perovskite barium zirconium trisulfide in Pnma, orthorhombic was studied in r²SCAN, where its Hill shear modulus equals 30.56 GPa, its Hill-averaged Young's modulus equals 77.04 GPa, its VRH Poisson's ratio equals 0.260, its polycrystalline longitudinal sound velocity equals 4.656 km s⁻¹ and its polycrystalline transverse sound velocity equals 2.650 km s⁻¹. As measured, BaZrS3 (Pnma) has a Young's modulus of 84.2 GPa (single crystal, nanoindentation).

Y4HfZrSi2O14 in Cm was studied in GGA-PBE, where its E_f equals -3.35 eV atom⁻¹.